[LDA] Zn₂Te₃O₈ (C2/c, monoclinic): lattice constant a = 12.392 Å, unit-cell edge length b = 5.115 Å, c-axis lattice parameter = 11.504 Å, beta = 99.39 deg; vs experiment: a = 12.673 Å (powder X-ray diffraction, on the paper's own axes)
[HSE06+D3] Co₂FeGa (Fm3̄m, cubic): lattice constant a = 5.661 Å; vs experiment: a = 5.737 Å (L2_1)
[BLYP] C15 YRh₂: lattice constant a = 7.660 Å; vs experiment: a = 7.459 Å (C15 Cu2Mg type)
[PBE] hexagonal Sc3In (P63/mmc): lattice constant a = 6.421 Å, c-axis lattice parameter = 5.218 Å; vs experiment: a = 6.42, c = 5.18 Å (X-ray diffraction)
[HSEsol] CsGdCdSe₃ (Cmcm, orthorhombic): lattice constant a = 4.268 Å, unit-cell edge length b = 15.836 Å, c-axis lattice parameter = 11.113 Å; vs experiment: a = 4.278, b = 15.832, c = 11.155 Å (153 K, diffraction, on the paper's own axes)
[AM05] WCl₄ (tungsten tetrachloride) (C2/m, monoclinic): lattice constant a = 17.699 Å, unit-cell edge length b = 6.436 Å, c-axis lattice parameter = 11.463 Å, beta = 130.45 deg; vs experiment: a = 11.782, b = 6.475, c = 8.062 Å (single crystal, single-crystal X-ray diffraction, on the paper's own axes)
[PBE+D3] CaZn₂P₂ (P3̄m1, trigonal): lattice constant a = 3.984 Å, c-axis lattice parameter = 6.711 Å; vs experiment: a = 4.038, c = 6.836 Å (diffraction)
[rVV10] spinel ZnGa2O4 (Fd-3m): lattice constant a = 8.489 Å; vs experiment: a = 8.33 Å (spinel, X-ray diffraction)
[optB86b-vdW] Ir₂S₃ (iridium(III) sulfide) (Pbcn, orthorhombic): lattice constant a = 8.498 Å, unit-cell edge length b = 6.040 Å, c-axis lattice parameter = 6.173 Å
[r2SCAN+rVV10] Ag₂In₂GeSe₆ (Cc, monoclinic): lattice constant a = 12.758 Å, unit-cell edge length b = 7.512 Å, c-axis lattice parameter = 12.707 Å, beta = 109.69 deg; vs experiment: a = 12.692, b = 7.492, c = 12.644 Å (on the paper's own axes)
[BLYP] CaV₂O₆ (calcium metavanadate) (C2/m, monoclinic) (remark: it relaxed far from the starting structure): lattice constant a = 11.006 Å, unit-cell edge length b = 3.676 Å, c-axis lattice parameter = 7.286 Å, beta = 99.80 deg; vs experiment: a = 10.049, b = 3.671, c = 7.033 Å (powder XRD, on the paper's own axes)
[PBE] LaAu (Pnma, orthorhombic): lattice constant a = 7.640 Å, unit-cell edge length b = 4.907 Å, c-axis lattice parameter = 5.957 Å; vs experiment: a = 7.605 Å (single crystal, 295 K, single-crystal X-ray diffraction, on the paper's own axes)